Calculated properties

| formula | symmetry | case | theory | calculated band gap [eV] | measured |
|---|---|---|---|---|---|
| AuCrTiMoO$_6$ | Pmn2$_1$ | - | r²SCAN+U | 0.00 | - |
| Zn$_4$TiO$_5$ | Pmn2$_1$ | - | r²SCAN+U | 0.00 | - |
| Cu$_2$CoSe$_3$ | P6$_3$/mmc | - | HSE06+D3 | 0.00 | - |
| C$_{30}$H$_{10}$O$_2$N$_{10}$S$_{12}$ | P$\bar{1}$ | - | HSE06+D3 | 0.71 | - |
| SrLaGaReO$_6$ | R3 | - | HSE06 | 2.54 | - |
| Ti$_2$C | P4$_2$/nnm | non-spin-polarized | r²SCAN | 0.00 | - |
| GeRuO3 | Cmc21 | - | r²SCAN | 0.00 | - |
| Mg$_2$SnGeP$_4$ | Pc | - | HSE06 | 2.15 | - |
| Y$_2$GeTe$_4$ | P4/mmm | - | r²SCAN+rVV10 | 0.00 | - |
| Th$_3$SbAs$_3$ | P2$_1$3 | - | HSEsol | 0.29 | - |
| CsMgAlF$_6$ | Imma | - | HSE06 | 9.34 | - |
| Rb3Li(BF4)4 | Pm | - | HSE06 | 9.74 | - |
| Cs6Li4MgAs28 | Fd-3m | - | HSE06 | 1.60 | - |
| ilmenite NaBiO3 | R-3 | - | G0W0 with spin-orbit coupling | 3.04 | band gap 2.6 eV |
| Ni$_2$InAlO$_5$ | P2$_1$ | - | HSE06 | 3.38 | - |
| MnRhZnSn | I-4m2 | - | r²SCAN | 0.00 | - |
| CaYMnZrO6 | Cc | - | HSE06 | 2.09 | - |
| MnFeF$_6$ | C2/c | - | HSE06 | 3.15 | - |
| NbPO5 | C2221 | - | r²SCANh | 3.84 | - |
| InBS$_3$ | P6$_1$ | - | r²SCAN+rVV10 | 2.26 | - |
| La3Ru7 | P-6m2 | - | r²SCAN | 0.00 | - |
| HgGeSb$_2$ | I$\bar{4}$2d | - | HSE06 | 0.00 | - |
| Mg$_4$TaN$_4$ | P$\bar{1}$ | - | r²SCAN | 0.23 | - |
| Co$_3$PdCu$_4$ | P4/mmm | - | r²SCAN | 0.00 | - |
| BaSe$_3$ | P$\bar{4}$2$_1$m | - | HSE06 | 1.90 | band gap 1.6 eV (powder, optical absorption edge) |
| FeScRuO$_5$ | C2/m | - | r²SCAN+U | 0.12 | - |
| Sr$_3$YSb$_3$ | R3c | non-spin-polarized | r²SCAN | 0.82 | - |
| HfMo$_2$Mn | Cm | - | r²SCAN | 0.00 | - |
| Ag$_3$Ge$_5$P$_6$ | I$\bar{4}$3m | - | r²SCAN | 0.69 | band gap 0.76 eV (single crystal, p-type) |
| BaCoInO4 | Pc | - | r²SCAN+U | 0.90 | - |
| SrLa$_2$Re$_4$O$_{12}$ | Pm | - | HSE06 | 2.27 | - |
| Ba$_2$MgIrO$_6$ | R$\bar{3}$m | - | HSE06 | 1.94 | - |